Simulation summary

Li4Ga4SSe7 (space group P3m1) by r2SCAN+D3(BJ) -> density 4.618 g/cm³, mean distance to the nearest neighbour 2.445 Å, lattice constant a 3.734 Å, lattice constant c 26.55 Å, mean distance from the Li site to its 4 nearest neighbours 2.450 Å
GeHfCSn (space group R3m) by rev-vdW-DF2 -> density 7.591 g/cm³, mean distance to the nearest neighbour 2.320 Å, lattice constant a 3.720 Å, lattice constant c 20.91 Å, mean distance from the Hf site to its 3 nearest neighbours 2.209 Å
CoSb6Te2 (space group P-62m) by DFT-LDA -> density 7.625 g/cm³, mean distance to the nearest neighbour 2.867 Å, lattice constant a 8.218 Å, lattice constant c 3.890 Å, mean distance from the Sb site to its first shell of neighbours 2.739 Å
IrC (space group Pnma) by r2SCAN meta-GGA -> density 14.76 g/cm³, mean distance to the nearest neighbour 1.974 Å, lattice constant a 5.517 Å, lattice constant b 3.156 Å, lattice constant c 5.279 Å, mean distance from the C site to its 8 nearest neighbours 2.435 Å
AlBP2 (space group P-6m2) by PBE+D3(BJ) -> density 2.145 g/cm³, mean distance to the nearest neighbour 2.094 Å, lattice constant a 3.626 Å, mean distance from the P site to its 3 nearest neighbours 2.094 Å
Rb3CsCl3I (space group Pm-3m), -1% uniaxial strain along [110] by GGA-PBE -> density 2.974 g/cm³, mean distance to the nearest neighbour 3.513 Å, shortest distance from Cl to its first shell of neighbours 3.513 Å, longest distance from Cl to its first shell of neighbours 3.522 Å, mean transverse strain 0.317 %
HfCrSb2 (space group P-3m1) by GGA-PBEsol (remark: not the ground state) -> density 9.084 g/cm³, mean distance to the nearest neighbour 2.743 Å, lattice constant a 4.019 Å, lattice constant c 6.195 Å, mean distance from the Hf site to its 8 nearest neighbours 2.947 Å
rock-salt InN by GGA-PBEsol -> density 8.509 g/cm³, mean distance to the nearest neighbour 2.325 Å, lattice constant a 4.650 Å, shortest distance from In to another atom 2.325 Å [measured: InN (P63mc): density 6.9 g/cm³]
SbB3N4 (space group Amm2) by rVV10 -> density 3.211 g/cm³, mean distance to the nearest neighbour 1.516 Å, lattice constant a 2.665 Å, lattice constant b 13.38 Å, lattice constant c 12.19 Å, mean distance from the Sb site to its 3 nearest neighbours 2.183 Å
BaSrZrSnO6 (space group F-43m) by GGA-PBE -> density 6.104 g/cm³, mean distance to the nearest neighbour 2.251 Å, lattice constant a 8.328 Å, mean distance from the Sr site to its 12 nearest neighbours 2.945 Å
HfN (space group F-43m) by GGA-PBE -> density 10.77 g/cm³, mean distance to the nearest neighbour 2.128 Å, lattice constant a 4.914 Å, shortest distance from Hf to another atom 2.128 Å [measured: HfN (Fm-3m): density 14 g/cm³ (theoretical density)]
Bi2TaSbO8 (space group Pmmm) by r2SCAN meta-GGA -> density 8.251 g/cm³, mean distance to the nearest neighbour 2.045 Å
HgBa2MnO4 (space group P4/mmm) by GGA-PBEsol -> density 6.843 g/cm³, mean distance to the nearest neighbour 2.244 Å, lattice constant a 3.869 Å, mean distance from the Mn site to its 4 nearest neighbours 1.920 Å
BaB6 (space group Pm-3m), -3.6% biaxial strain in the (110) plane by GGA-PBEsol -> density 4.661 g/cm³, mean distance to the nearest neighbour 1.881 Å, shortest distance from B to its first shell of neighbours 1.656 Å, longest distance from B to its first shell of neighbours 1.778 Å, strain normal to the (110) plane 1.544 % [measured: unstrained BaB6 (cubic, Pm-3m): density 4.36 g/cm³ (289 K)]
CSi3 (space group Fmm2) by GGA-PBE -> density 2.554 g/cm³, mean distance to the nearest neighbour 1.950 Å, lattice constant a 3.392 Å, lattice constant b 8.881 Å, lattice constant c 8.312 Å, mean distance from the C site to its 4 nearest neighbours 1.954 Å
ZrTi3Si4 (space group Pmmm) by DFT-LDA -> density 4.919 g/cm³, mean distance to the nearest neighbour 2.606 Å, lattice constant a 3.641 Å, lattice constant b 4.241 Å, lattice constant c 7.588 Å, mean distance from the Zr site to its 12 nearest neighbours 2.787 Å
NaCuH2S2 (space group Pccm) by GGA-PBE -> density 2.471 g/cm³, mean distance to the nearest neighbour 1.778 Å, lattice constant a 4.847 Å, lattice constant b 6.537 Å, lattice constant c 6.477 Å, mean distance from the Cu site to its 8 nearest neighbours 2.710 Å
FeAl (space group Pm-3m), +1% uniaxial strain along [001] by GGA-PBEsol -> density 5.946 g/cm³, mean distance to the nearest neighbour 2.468 Å, shortest distance from Al to its first shell of neighbours 2.468 Å, longest distance from Al to its first shell of neighbours 2.468 Å, mean transverse strain -0.329 % [measured: unstrained FeAl (Pm-3m): density 5.6 g/cm³]
cubic perovskite LaAlO3, +0.75% biaxial strain in the (001) plane by DFT-LDA -> density 6.687 g/cm³, mean distance to the nearest neighbour 2.031 Å, shortest distance from La to its first shell of neighbours 2.652 Å, longest distance from La to its first shell of neighbours 2.669 Å, strain normal to the (001) plane -0.528 % [measured: unstrained LaAlO3 (perovskite, R-3c): density 6.532 g/cm³ (from unit-cell volume)]
AgGaSSe (space group Pc), P1 order with 50% unlike pairs by GGA-PBE -> density 4.990 g/cm³, mean distance to the nearest neighbour 2.421 Å, lattice constant a 6.902 Å, lattice constant b 8.361 Å, lattice constant c 6.901 Å, β of the conventional cell 105.3 °
ZnPb2SnO5 (space group P3m1) by rev-vdW-DF2 -> density 7.805 g/cm³, mean distance to the nearest neighbour 2.157 Å, lattice constant a 3.350 Å, lattice constant c 14.85 Å, mean distance from the Pb site to its 3 nearest neighbours 2.265 Å
BaCaSn2O6 (space group Imm2) by GGA-PBE -> density 6.085 g/cm³, mean distance to the nearest neighbour 2.179 Å, lattice constant a 5.858 Å, lattice constant b 8.177 Å, lattice constant c 5.820 Å, mean distance from the Sn site to its 6 nearest neighbours 2.102 Å
rutile-type ZrO2 by GGA-PBEsol -> density 5.356 g/cm³, mean distance to the nearest neighbour 2.098 Å, lattice constant a 4.854 Å, lattice constant c 3.243 Å, mean distance from the Zr site to its 6 nearest neighbours 2.099 Å [measured: ZrO2 (baddeleyite, P21/c): density 5.69 g/cm³ (pigment, specific gravity)]
wurtzite InSb, started as wurtzite by r2SCAN meta-GGA -> density 5.571 g/cm³, mean distance to the nearest neighbour 2.838 Å, lattice constant a 4.625 Å, lattice constant c 7.614 Å, shortest distance from In to another atom 2.838 Å [measured: InSb (P63mc): a = 4.571, c = 7.522 Å (nanostructure, X-ray diffraction); InSb (phase not stated): density 5.79 g/cm³ (single crystal, 4 K)]
Al2Cu (space group P4/mmm) by GGA-PBEsol -> density 4.100 g/cm³, mean distance to the nearest neighbour 2.491 Å, lattice constant a 4.087 Å, lattice constant c 2.849 Å, shortest distance from Cu to another atom 2.491 Å [measured: Al2Cu (θ, I4/mcm): density 4.36 g/cm³]
Mo3B (space group Cmcm) by GGA-PBEsol -> density 9.582 g/cm³, mean distance to the nearest neighbour 2.312 Å, lattice constant a 3.118 Å, lattice constant b 9.132 Å, lattice constant c 7.272 Å, mean distance from the Mo site to its 2 nearest neighbours 2.319 Å
NaSn3 (space group Pm-3m), -1.2% uniaxial strain along [001] by GGA-PBEsol -> density 6.174 g/cm³, mean distance to the nearest neighbour 3.295 Å, shortest distance from Na to its first shell of neighbours 3.295 Å, longest distance from Na to its first shell of neighbours 3.321 Å, mean transverse strain 0.418 %
WTeO6 (space group P4/mmm) by GGA-PBE -> density 6.038 g/cm³, mean distance to the nearest neighbour 1.911 Å, lattice constant a 3.828 Å, lattice constant c 7.645 Å, mean distance from the Te site to its 6 nearest neighbours 1.915 Å
Ga2AlSb3 (space group P3m1) by GGA-PBE -> density 4.886 g/cm³, mean distance to the nearest neighbour 2.692 Å, lattice constant a 4.402 Å, lattice constant c 10.77 Å, mean distance from the Sb site to its 4 nearest neighbours 2.694 Å
Sr2InNbO6 (space group Fm-3m) by r2SCAN meta-GGA -> density 5.806 g/cm³, mean distance to the nearest neighbour 2.171 Å, lattice constant a 8.183 Å, mean distance from the Nb site to its 6 nearest neighbours 1.972 Å
ZrSi3CGe3 (space group R3m) by r2SCAN meta-GGA -> density 4.482 g/cm³, mean distance to the nearest neighbour 2.128 Å, lattice constant a 7.077 Å, lattice constant c 10.39 Å, mean distance from the Zr site to its 4 nearest neighbours 2.518 Å
CuTaO3 (space group Cmcm) by GGA-PBE (remark: doubtful) -> density 5.831 g/cm³, lattice constant a 8.041 Å, mean distance from the Cu site to its 4 nearest neighbours 2.305 Å